barium indate in P4/mmm, germanium substituting for indium, dopant: Ge, 12.5% / DFT-HSE06 / calculated widest band gap in the vicinity of the Fermi level 0.923 eV / calculated ε(lowest unoccupied) − ε(highest occupied) 0.000 eV; vs observed: Ba2In2O5 (Ima2): optical gap 2.94 eV (at an unstated temperature, by diffuse reflectance spectroscopy, on a polycrystal)